Computed values

| Compound | Space group | Functional | Net moment [μB/atom] | experimental value |
|---|---|---|---|---|
| CuHg2AlSe4 | Pmn21 | HSE06+D3 | 0.00 | - |
| rutile HfO$_{2}$ | - | r2SCAN meta-GGA | 0.00 | - |
| SbSc$_{3}$Te$_{2}$ | #71 | r2SCAN meta-GGA | 0.00 | - |
| Co$_{2}$Pd$_{3}$ | #166 | r2SCAN meta-GGA | 1.00 | - |
| Al$_{6}$Fe$_{5}$ | #139 | r2SCAN meta-GGA | 0.00 | - |
| AlAu$_{6}$Mg$_{8}$ | #221 | r2SCAN meta-GGA | 0.00 | - |
| Zr3NbC4 | R-3m | r²SCAN+rVV10 | 0.00 | - |
| C$_{5}$Nb$_{2}$Ta$_{4}$ | #12 | DFT-LDA | 0.00 | - |
| BiCuMo$_{2}$O$_{8}$ | #12 | r²SCAN+rVV10 | 0.00 | - |
| Sr6Ge2O | P21/c | r²SCAN+rVV10 | 0.00 | - |
| CoNSr | #131 | r2SCAN meta-GGA | 0.00 | - |
| delafossite CuTaN2 | R-3m | r²SCAN+rVV10 | 0.00 | - |
| CuIr$_{2}$ | #164 | r2SCAN meta-GGA | 0.00 | - |
| Br$_{2}$Cs$_{4}$O | #139 | r2SCAN meta-GGA | 0.00 | - |
| CrSb$_{2}$ | #58 | r2SCAN meta-GGA | 0.00 | CrSb2 (I4/mcm): saturation moment per atom 0.4 μB (saturation moment) |
| Bi2GeO5 | C2/m | r2SCAN meta-GGA | 0.00 | - |
| CrSi$_{11}$Y$_{20}$ | #38 | r2SCAN meta-GGA | 0.10 | - |
| In₂BiSe₄I | No. 62 | r²SCAN+rVV10 | 0.00 | - |
| Yb2Au3Sn2 | R-3m | r²SCAN+rVV10 | 0.00 | - |
| Hf$_{3}$NiTc$_{2}$ | #123 | r2SCAN meta-GGA | 0.00 | - |
| NbZn$_{5}$ | #65 | r2SCAN meta-GGA | 0.00 | - |
| α-SrCN2 | Pnma | r²SCAN+rVV10 | 0.00 | - |
| AlCNSi | #156 | HSE06+D3 | 0.00 | - |
| NP$_{3}$V$_{5}$ | #193 | r2SCAN meta-GGA | 0.00 | - |